When PbSn2GeTe4 [R3m] is calculated with r²SCAN+rVV10, the average volume per atom is 31.1 Å³/atom.
We ran DFT (r2SCAN) on ZnAl<sub>2</sub>SnN<sub>4</sub> [I-4] and found that its average volume per atom is 11.8 Å³/atom.
We ran DFT (r2SCAN) on SrHf<sub>3</sub>C<sub>2</sub>N<sub>2</sub> [R-3m] and found that its average volume per atom is 13.4 Å³/atom.
When NbV<sub>2</sub> [Fd-3m] is calculated with DFT (PBEsol), the average volume per atom is 14.7 Å³/atom.
We ran HSE06+D3 on MgGe<sub>4</sub>Te<sub>2</sub> [R-3m] and found that its average volume per atom is 25.3 Å³/atom.
When Al<sub>3</sub>Si<sub>5</sub>As<sub>3</sub> [R3m] is calculated with DFT (r2SCAN), the average volume per atom is 21.6 Å³/atom.
When Pb<sub>6</sub>CdTe<sub>7</sub> [R-3] is calculated with r²SCAN+rVV10, the average volume per atom is 33.2 Å³/atom.
We ran r²SCAN+rVV10 on Al<sub>4</sub>As<sub>2</sub>S<sub>3</sub> [Cmc2<sub>1</sub>] and found that its average volume per atom is 22.4 Å³/atom.
We ran DFT (r2SCAN) on BeSb2 [I41/amd] and found that its average volume per atom is 26.8 Å³/atom.
We ran DFT (r2SCAN) on NiPt5H2 [P-3m1] (no spin) and found that its average volume per atom is 11.5 Å³/atom.
When W<sub>3</sub>O<sub>6</sub>(P<sub>2</sub>O<sub>7</sub>) [Pnma] is calculated with r²SCAN+rVV10, the average volume per atom is 13.6 Å³/atom. Measurements on W3O6(P2O7) (Pnma) find a volume of 13.77 Å³/atom (diffraction).
We ran hybrid DFT (HSE06) on MgSn<sub>2</sub>O<sub>5</sub> [Cc] and found that its average volume per atom is 11.8 Å³/atom.
We ran r²SCAN+U on AgPb<sub>2</sub>Zn<sub>2</sub>GaW<sub>2</sub>O<sub>12</sub> [Pm] and found that its average volume per atom is 15.0 Å³/atom.
We ran DFT (r2SCAN) on Fe<sub>2</sub>OsBe<sub>2</sub>Si<sub>3</sub> [P4/mmm] and found that its average volume per atom is 10.5 Å³/atom.
When Bi<sub>4</sub>Se<sub>3</sub>S<sub>3</sub> [Pmc2<sub>1</sub>] is calculated with r²SCAN+rVV10, the average volume per atom is 26.6 Å³/atom.
When CaZn<sub>2</sub>Ga<sub>2</sub>Ge<sub>2</sub> [P-3m1] is calculated with DFT (PBEsol), the average volume per atom is 20.0 Å³/atom.
When In<sub>2</sub>GeTe<sub>4</sub> [R-3m] is calculated with rVV10, the average volume per atom is 31.7 Å³/atom.
We ran revTPSS on Mg<sub>4</sub>RhCu [P6<sub>2</sub>22] and found that its average volume per atom is 17.9 Å³/atom.
We ran r²SCAN+rVV10 on molybdenum trioxide [Amm2] and found that its average volume per atom is 14.1 Å³/atom. Experiment gives MoO3 (Pnma) a volume of 12.69 Å³/atom (diffraction).
We ran DFT (r2SCAN) on CsSnON [Pbca] and found that its average volume per atom is 21.1 Å³/atom.
When Ru3Rh3H4 [R-3m] is calculated with DFT (r2SCAN), the average volume per atom is 9.1 Å³/atom.
When TlCuCd<sub>2</sub>Sb<sub>2</sub>Se<sub>2</sub>S<sub>4</sub> [Pmn2<sub>1</sub>] is calculated with DFT (r2SCAN), the average volume per atom is 30.4 Å³/atom.
When Ca<sub>5</sub>PtAu<sub>2</sub> [Pbam] is calculated with DFT (r2SCAN), the average volume per atom is 27.4 Å³/atom.
When MgNbVIr<sub>3</sub>Sb<sub>3</sub> [Cm] is calculated with DFT (r2SCAN), the average volume per atom is 19.4 Å³/atom.